Benchmark for PdCu4 (P42/m)

Lattice constant c: calculated: PBEsol 7.157 Å; r2SCAN 7.187 Å | measured: 7.328 Å (diffraction)
Volume: calculated: PBEsol 12.07 Å³/atom; MACE-MPA-0 (machine-learned potential) 12.79 Å³/atom; PBE 12.71 Å³/atom; PET-MAD-S 1.6 (machine-learned potential) 12.25 Å³/atom; EAM (force field) 12.52 Å³/atom; r2SCAN 12.22 Å³/atom; MEAM (force field) 12.01 Å³/atom | measured: 12.44 Å³/atom (diffraction)
Lattice constant a: calculated: r2SCAN 5.821 Å; PBEsol 5.807 Å | measured: 5.826 Å (diffraction)